Computed values

crystal & space group & system & functional & remark & result & experiment \\
\hline
trigonal Ga2Mo3ZrC2 & No. 156 & - & GGA-PBEsol & - & cell volume per atom 13.8 Å3/atom & - \\
TaNbMo2 & C2/m & - & WC & - & DOS near EF (about ±0.2 eV) 0.696 states/eV per atom; average Fermi velocity 6.547 10⁵ m/s & - \\
2H-Au & - & uniaxial strain ∥ [11-20]: +1% & HSE12s & - & cell volume per atom 17.7 Å3/atom & unstrained Au (P63/mmc): volume 17.77 Å³/atom (diffraction) \\
SrMgS2O8 & R-3 & +1.5% biaxial strain in the (0001) plane & MACE-MPA-0 (machine-learned potential) & - & cell volume per atom 12.5 Å3/atom & - \\
trigonal ZnCd3STe3 & No. 156 & - & r²SCAN & - & volumetric mass density 5.480 g/cm³; mean nearest-neighbour (NN) spacing 2.662 angstrom; unit-cell parameter a 4.428 angstrom; lattice constant c 14.59 angstrom; ⟨d⟩ from the Zn site to its 4 NNs 2.679 angstrom & - \\
ZrSiC2 & P3m1 & at 10 GPa & GGA-PBEsol & - & theoretical Eg 0.73 eV & - \\
Sr2LaNbO6 & R-3 & - & GGA-PBEsol & - & softest optical mode frequency at q = 0 (negative if unstable) 70.43 1/cm; direction-averaged optical dielectric constant 4.698; isotropically averaged refractive index n(λ → ∞) 2.167; optical anisotropy Δn (ne − no) -0.015 & - \\
Mg6NiPtPd4 & I4/mmm & +0.8% uniaxial strain along [001] & LDA & - & DOS near EF (about ±0.4 eV) 0.307 states/eV per atom & - \\
orthorhombic MoTa2B4 & No. 71 & - & r²SCAN & - & DOS near EF (about ±0.2 eV) 0.326 states/eV per atom & - \\
orthorhombic BaO2 & No. 71 & - & PBEsol+D3(BJ) & - & cell volume per atom 17.3 Å3/atom & BaO2 (I4/mmm): volume 16.52 Å³/atom (diffraction) \\
rhombohedral WY6O12 & No. 148 & - & HSE06 & - & ΔEf -3.47 eV per atom & formation enthalpy -6694 kJ/mol \\
tetragonal CdBeRb2As2 & No. 115 & - & MN15-L & doubtful & harmonic average of the effective mass of holes over crystal directions 0.427 m0 & - \\
trigonal ZnS & No. 156 & (0001) in-plane biaxial strain of +1.6% & r²SCAN & - & static εr 8.8 & unstrained ZnS (phase not stated): static permittivity 8.37 (single crystal) \\
orthorhombic FeTiO3 & No. 38 & - & HSE06 & doubtful & theoretical Eg 1.45 eV & - \\
cubic In2Ni6N & No. 225 & - & r²SCAN & - & ρ(300 K) 13.8 μΩ·cm & - \\
cubic In2MgSe4 & No. 227 & - & HSE06 & - & theoretical lowest direct bandgap 1.775 eV & - \\